Simulation summary

According to rVV10, Zr2SSeTe2 (space group P3m1) (remark: without LO-TO splitting) has a highest-frequency Γ mode without LO–TO splitting of 292 cm^-1.
At the PBEsol on HSE06 bands with spin–orbit coupling level, GaAlN₂ (space group R3̄m) shows an isotropically averaged electron mobility μe at 300 K of 558.5 cm²/Vs, an ab-plane electron mobility μe at T = 300 K of 532.8 cm²/Vs, an electron mobility along the c axis at 300 K of 609.7 cm²/Vs, a p-type carrier mobility at 300 K (orientational average) of 43.06 cm²/Vs, a mobility of holes parallel to the basal plane at T = 300 K of 41.22 cm²/Vs and a μh,c (300 K) of 46.72 cm²/Vs. In experiments on Al0.5Ga0.5N (alloy, P63mc), the electron mobility is 33.6 cm²/(V s) (film, doped, 1.4e+18 carriers per cm³, 295 K, Hall mobility, van der Pauw Hall effect). In experiments on Al0.5Ga0.5N (alloy, wurtzite, P63mc), the hole mobility is 2.7 cm²/(V s) (film, 2.2e+17 carriers per cm³, p-type, Mg-doped, on AlN/sapphire template).
According to BLYP, Ba3InO (space group Pm-3m) has a volume per atom of 35.8 Å3/atom.
At the SCAN+rVV10 level, Mg₂CdZn₃Te₆ (space group P3m1) shows a theoretical direct band gap of 1.517 eV.